DFT results

Calculations on monoclinic LiP₂S₆V (space group P2/c) with M06-SX (remark: not the ground state) yield a net spin moment of 0.20 μB per atom.
Calculations on rhombohedral silver antimony telluride (AgSbTe₂) (space group R-3m) with WC yield a vL (polycrystal) of 3.645 km s⁻¹, a S-wave velocity of the polycrystalline material of 1.788 km s⁻¹ and a Debye temperature (elastic) of 198.9 K. Experimentally, AgSbTe2 (alloy, Fm-3m) has a longitudinal speed of sound of 2.758 km/s (97% dense, ultrasonic pulse-echo) and a transverse speed of sound of 1.629 km/s (97% dense, ultrasonic pulse-echo).
With rev-vdW-DF2, we obtain for monoclinic Se₆Ti₂Zr (space group C2/m) a volume of 23.5 Å³ per atom.
Calculations on MgIrF6 (space group R-3) with r2SCAN yield a bulk modulus of 32 GPa.
Calculations on Ru2Co3Ni (space group Pm) with PET-OMat-S (machine-learned potential) yield a lowest Γ-point phonon frequency excluding acoustic modes (imaginary reported as negative) of 101.1 cm-1.
Calculations on monoclinic C₁₆H₁₀ZnN₄S₄ (space group C2) (+2% biaxial strain in the (010) plane, other dimensions held) with rVV10 (remark: doubtful) yield an electron band mass of 3.31 m_0.
With r2SCAN, we obtain for monoclinic GeHfN₈Si₄ (space group Pm) a direction-averaged hole mass mh (harmonic mean) of 1.298 m_0.
With rVV10, we obtain for chloranil (C₆Cl₄O₂) (+4.5% biaxial strain in the (001) plane) an energy relative to the unstrained structure of 2.786 meV/atom and an avg. in-plane stress (+ = tension) of 0.527 GPa.
Calculations on monoclinic Hg₂MgS₃ (space group Cm) with M06-HF yield a theoretical energy gap of 5.96 eV.
With PBEsol, we obtain for orthorhombic Ag₂CuInS₄ (space group Ama2) a mean density of states in a window of roughly ±0.4 eV centred on EF of 0.612 states/eV per atom and an E − E(I-4 ordering) of 11.86 meV/atom.
Calculations on trigonal S₃Se₂TeTi₃ (space group P3m1) with rev-vdW-DF2 yield a volumetric mass density of 4.571 g/cm3, a mean nearest-neighbour (NN) spacing of 2.523 Å, a unit cell dimension a of 3.433 Å, a c of 18.70 Å and an average distance from the Ti site to its 6 nearest neighbors of 2.548 Å.
With HSE06, we obtain for rhombohedral LuOPZn (space group R-3m) a theoretical energy gap of 1.83 eV.
With HSE06, we obtain for wurtzite indium(III) antimonide (-2.4% uniaxial strain along [0001]) a theoretical minimum direct band gap of 0.431 eV, an energy relative to the unstrained structure of 5.282 meV/atom and an axial stress under uniaxial loading (tensile positive) of -2.048 GPa. When unstrained InSb (zincblende, F-43m) is measured, the band gap is 0.18 eV (298 K).
With WC, we obtain for NaFeAlH6 (space group P312) (+1.5% biaxial strain in the (0001) plane, other dimensions held) (remark: doubtful) a direction-averaged hole mass mh (harmonic mean) of 6.570 m_0.
With PBEsol, we obtain for tetragonal Cl₈KNaTl₂ (space group I-4) (-2% uniaxial strain along [100]) a theoretical minimum direct band gap of 2.091 eV.
Calculations on orthorhombic HgInPdPt (space group Pmmm) with vdW-DF-cx (remark: doubtful: it includes the strain energy of another functional's geometry) yield a formation enthalpy of -0.41 eV/atom.
Calculations on monoclinic Cd₅Hf₄Zn₂ (space group P2/m) with HSE06 yield a mean density of states in a window of roughly ±0.4 eV centred on EF of 0.604 states/eV per atom.
Calculations on rhombohedral rubidium hexafluorobromate(V) (RbBrF₆) (space group R-3m) with SevenNet-l3i5 (machine-learned potential) yield a formation enthalpy of -1.58 eV/atom.
Calculations on Co3Pt2Ni3 (space group R-3m) with PBEsol yield a formation enthalpy of 0.10 eV/atom.
With MACE-MPA-0 (machine-learned potential), we obtain for La2SnO2 (space group I4/mmm) a formation enthalpy of -2.68 eV/atom.
With HSE06, we obtain for rhombohedral AgSe₈W₆ (space group R-3) a formation enthalpy of -0.32 eV/atom.
Calculations on monoclinic MoPt₂S₆ (space group C2/m) with r2SCAN+rVV10 yield a theoretical energy gap of 0.00 eV.
Calculations on cubic AgTiZn₂ (space group Fm-3m) with vdW-DF-cx yield a mean density of states in a window of roughly ±0.2 eV centred on EF of 0.607 states/eV per atom, an average electron speed at the Fermi level of 3.422 10⁵ m/s, an isotropic shear modulus μ (Hill approximation) of 49.38 GPa, a Young's modulus (Voigt–Reuss–Hill average) of 130.2 GPa, an elastic stiffness coefficient c11 of 143.7 GPa and an elastic stiffness coefficient c12 of 106.9 GPa.
With HISS+SOC, we obtain for NbV2Ge (space group Ama2) (on the lattice of NbV2Si) a mean density of states in a window of roughly ±0.2 eV centred on EF of 0.592 states/eV per atom.